First-principles data

Formula & Symmetry & Case & Method & Remark & ω$_{max}$(Γ) [cm^-1] & experimental value \\
\hline
ZB InP & - & under biaxial strain of -4.5% in the (001) plane & SevenNet-0 (machine-learned potential) & without LO-TO splitting & 278 & unstrained InP (zinc blende, F-43m): highest zone-centre phonon 305 cm⁻¹ (single crystal, 300 K, Raman scattering) \\
orthorhombic GaAl$_{3}$As$_{4}$ & Amm2, no. 38 & under biaxial strain of +2.4% in the (100) plane & PET-MAD-S 1.6 (machine-learned potential) & without LO-TO splitting & 368 & - \\
hexagonal HfRe$_{2}$ & P6$_{3}$/mmc, no. 194 & - & r²SCAN & without LO-TO splitting & 250 & - \\
Mg2SSe & P-4m2 & - & LDA & doubtful: the pseudopotential, basis or grid may have caused an error; without LO-TO splitting & 394 & - \\
rock-salt InN & - & [001] axis strained uniaxially by +0.8% & GGA-PBEsol & without LO-TO splitting & 278 & InN (F-43m): highest zone-centre phonon 457 cm⁻¹ (film, Raman scattering) \\
trigonal MnCo$_{2}$ & P$\bar{3}$m1, no. 164 & - & PET-OMat-S (machine-learned potential) & without LO-TO splitting & 313 & - \\
tetragonal GeSi$_{5}$ & I$\bar{4}$m2, no. 119 & external pressure of 1 GPa & Tersoff (force field) & without LO-TO splitting & 533 & - \\
monoclinic LiGaSiO$_{4}$ & C2/m, no. 12 & external pressure of 4 GPa & GGA-PBEsol & without LO-TO splitting & 990 & - \\